Computed values

- Hf2ZrSnO8 [P-42m]: mBEEF volume 11.2 Å³ per atom
- Ta7Cr [C2/m]: DFT (r2SCAN) volume 17.3 Å³ per atom
- Sr2Hg2InGa5 [C2]: DFT (PBEsol) volume 22.7 Å³ per atom
- Au3I2ClBr6 [C2/m]: SOGGA volume 29.6 Å³ per atom
- RbTlZn2P2 [P-3m1]: DFT (LDA) volume 23.0 Å³ per atom
- Ga2TeSe2 [P1], -2.4% isotropic strain within the (001) plane: DFT (PBEsol) volume 25.6 Å³ per atom [experimental value: unstrained Ga2TeSe2 (I41md): volume = 28.26 Å³/atom (diffraction)]
- Fe6IrGa [R-3m]: HSE12 volume 13.2 Å³ per atom
- MnCu14Sn [P4/mmm]: DFT (PBEsol) volume 12.1 Å³ per atom